First-principles data

TiSi3O8 [C222, no. 21] | PW91 | atomic volume 9.6 Å³ per atom
brucite H2MgO2 | MACE-MPA-0+D3(BJ) (machine-learned potential) | atomic volume 8.0 Å³ per atom; vs experimental value: volume = 8.20 Å³/atom (diffraction)
Th2O2SeS [P4mm, no. 99] | SevenNet-0 (machine-learned potential) | atomic volume 18.7 Å³ per atom
HfSSe [P3m1, no. 156] | PBE+D3(BJ) | atomic volume 22.9 Å³ per atom
LaNiZn [P-62m] | PET-OMat-S (machine-learned potential) | atomic volume 20.0 Å³ per atom
wurtzite MgO | PBEsol | atomic volume 11.8 Å³ per atom; vs experimental value: MgO (Fm-3m): volume = 9.34 Å³/atom (296 K, diffraction)
InGaS2 [P-3m1, no. 164] | PET-OMat-S+D3(BJ) (machine-learned potential) | atomic volume 23.9 Å³ per atom
Ga3AlO6 [Cm, no. 8] | PBE | atomic volume 10.6 Å³ per atom
GaIn3As4 [R3m, no. 160] | MACE-MPA-0 (machine-learned potential) | atomic volume 28.3 Å³ per atom
PtPdGe2 [Pmn21, no. 31] | PBE | atomic volume 16.7 Å³ per atom
ScAlO3 [R32, no. 155] | SevenNet-l3i5 (machine-learned potential) | atomic volume 10.3 Å³ per atom; vs experimental value: ScAlO3 (Pnma): volume = 9.30 Å³/atom (diffraction)
AlGa5NP2As3 [Cm, no. 8] | LDA | atomic volume 18.9 Å³ per atom
Na2PdH4 [I4/mmm] | PBE | atomic volume 13.4 Å³ per atom
BiSb3Se2Te4 [Cm, no. 8] | r2SCAN+D3(BJ) | atomic volume 31.4 Å³ per atom
CdHgSSe [R3m, no. 160] | MACE-MPA-0 (machine-learned potential) | atomic volume 28.7 Å³ per atom
Ag4Al3GaSe4Te4 [C2, no. 5] | PBEsol | atomic volume 26.9 Å³ per atom